Simulation summary

BEEF-vdW gives Fe3Pt5Ni2 (space group P2/m) a net magnetic moment μ of 1.2 μ_B/atom. PBEsol+SOC predicts that Cd2EuSb2 (space group P-3m1) has a net magnetic moment μ of 1.4 μ_B/atom. In the lab, it shows a saturation moment per atom of 1.39 μB (trigonal layered, CaAl2Si2 type, single crystal, 1.8 K, SQUID magnetization). HSE06 predicts that the (001) CuRb2Cl2Br2 surface (space group Cmce) (7.1 Å film) has a net magnetic moment μ of 0.1 μ_B/atom. vdW-DF2 predicts that the (100) FeWBaP2 surface (space group I-4m2) (3.8 Å film) has a net magnetic moment μ of 0.4 μ_B/atom.